First-principles data

Experimentally, KV4O10 (Cmcm) has a = 3.678, b = 11.612, c = 18.633 Å (diffraction, on the paper's own axes). According to optB86b-vdW, KV₄O₁₀ [Cmcm] has a lattice parameter a of 3.665 Å, a unit-cell edge length b of 11.460 Å and a c lattice constant of 18.876 Å.

In experiments on Cs2CuCl4 (Pnma), a = 9.65, b = 7.48, c = 12.26 Å (orthorhombic, single crystal, 0.3 K, Pnma setting, diffraction, on the paper's own axes). According to vdW-DF-cx, cesium tetrachlorocuprate(II) [Pnma] has a lattice parameter a of 9.722 Å, a unit-cell edge length b of 7.517 Å and a c lattice constant of 12.219 Å.

In the lab, Pd2ZrAl (Fm-3m) shows a = 6.406 Å (polycrystal, powder XRD). At the HSE06+D3 level, Heusler Pd₂ZrAl [Fm3̄m] shows a lattice parameter a of 6.319 Å.

In the lab, Li2S (Fm-3m) shows a = 5.71 Å (fluorite, X-ray diffraction). According to BLYP, antifluorite Li2S [Fm-3m] has a lattice parameter a of 5.762 Å.

At the rev-vdW-DF2 level, indium(III) hydroxide [R3̄] shows a lattice parameter a of 11.349 Å and a c lattice constant of 6.874 Å.

According to rev-vdW-DF2, Pb2NbO2(SeO3)2Cl [P21] has a lattice parameter a of 8.522 Å, a unit-cell edge length b of 5.442 Å, a c lattice constant of 10.752 Å and a lattice parameter β of 111.49 deg.

According to r2SCAN+D3, CeMoO₄Cl [Pc] (remark: D3 may have made this false) has a lattice parameter a of 9.529 Å, a unit-cell edge length b of 5.800 Å, a c lattice constant of 7.872 Å and a lattice parameter β of 90.03 deg.

Experimentally, Cs (Im-3m) has a = 6.13 Å (bcc, 263 K). According to B3LYP, caesium-I has a lattice parameter a of 6.291 Å.

When Fe3O4 (Fd-3m) is measured, a = 8.397 Å (magnetite, stoichiometric composition). According to DFT (PBEsol), magnetite (ferrosoferric oxide) has a lattice parameter a of 8.258 Å.

Experiment gives HfRh (Pm-3m) a = 3.227 Å (experimental value quoted from Pearson's Handbook). According to vdW-DF2, HfRh [Pm3̄m] has a lattice parameter a of 3.339 Å.

As measured, Na2Mg(CO3)2 (R-3) has a = 4.946, c = 16.422 Å (diffraction). At the DFT-LDA level, eitelite Na₂Mg(CO₃)₂ shows a lattice parameter a of 4.869 Å and a c lattice constant of 15.860 Å.

Experimentally, Fe2GeO4 (Fd-3m) has a = 8.411 Å (spinel). At the vdW-DF2 level, iron(II) orthogermanate [Fd3̄m] shows a lattice parameter a of 8.626 Å.